DFT results

MoO2Rb2S2 in C2/c | HSE06 | calculated energy band gap 2.92 eV
LiThFeH5 in P-4m2 | r²SCAN | calculated energy band gap 0.32 eV
Pb4SnTe5 in R-3m | HSE06 | calculated energy band gap 0.93 eV; vs lab value: Pb0.8Sn0.2Te (alloy, Fm-3m): band gap = 0.21 eV (300 K, p-type, electrolyte contact, near-surface region, capacitance-voltage extrapolation)
BrI5Pd2 in Cc | r2SCAN+rVV10 | calculated energy band gap 0.06 eV
F6Fr2GeRn in I4/mmm | HSE06 | calculated energy band gap 6.71 eV
Br4Hf in P2/c | HSE06 | calculated energy band gap 4.15 eV
Ba2CeSnO6 in I4/m | HSE06 | calculated energy band gap 4.26 eV
O3Pt2Tl in R-3m | DD-r2SCANH with spin-orbit coupling | calculated energy band gap 1.45 eV
Ga4AlAs5 in I-4 | DD-r2SCANH with spin-orbit coupling | calculated energy band gap 1.63 eV; vs lab value: Al0.2Ga0.8As (alloy, F-43m): band gap = 1.76 eV (film, low temperature, -400 mV bias, photocurrent onset)
AuPSe in R-3 | HSE06 | calculated energy band gap 1.87 eV
tetragonal Ruddlesden-Popper Hf2O7Sr3 | HSE06+D3 | calculated energy band gap 5.30 eV
AgAuI2 in P3_221 | r2SCAN+rVV10 | calculated energy band gap 2.32 eV
B1 BaS | r2SCANh | calculated energy band gap 3.15 eV; vs lab value: band gap = 3.88 eV
Bi2BrI in C2/m | HSE06 | calculated energy band gap 1.07 eV; vs lab value: BiBr0.5I0.5 (alloy, C2/m): band gap = 0.1 eV (77 K, laser ARPES on cleaved)
B4O4F4 in I4/mmm | r2SCAN0 | calculated energy band gap 9.48 eV
CsO8W2Y in P4/nnc | an optimally tuned hybrid with spin-orbit coupling | calculated energy band gap 6.99 eV
KMg(CO3)(HCO3)·H2O in P1 | PBE0 | calculated energy band gap 6.95 eV
BCdCsSe3 in Aem2 | HSE06 | calculated energy band gap 2.62 eV
Cs2F6HgMg in Fm-3m | DD-RSH-CAM with spin-orbit coupling | calculated energy band gap 8.44 eV
Ag2SnTe4Tl2 in Fmm2 | HSE06 | calculated energy band gap 1.06 eV
PdPtSe2 in P4_2/m | r²SCAN | calculated energy band gap 0.00 eV
HgNa2O2 in Fddd | HSE06 | calculated energy band gap 3.58 eV
HgB2O3F2 in Cm | r2SCAN+rVV10 | calculated energy band gap 2.64 eV
C2NbTa in R-3m | PBE | calculated energy band gap 0.00 eV
HoAu3 in Pmma | PBE (remark: 4f levels left out) | calculated energy band gap 0.00 eV
MnMoO6Te in P2_12_12 | HSE06 | calculated energy band gap 3.11 eV
Al4IrRh3 in P4/mmm | r²SCAN | calculated energy band gap 0.00 eV
Co6NiPt in Fm-3m | r²SCAN | calculated energy band gap 0.00 eV
CsF2Rb in P4/mmm | HSE06 | calculated energy band gap 8.32 eV
GeO6PtSr2 in Fm-3m | HSE06 | calculated energy band gap 0.98 eV
CsLi3S4Ti in P-43m | r2SCANh | calculated energy band gap 3.84 eV
CoO(OH) in Pca21 | HSE06 | calculated energy band gap 3.64 eV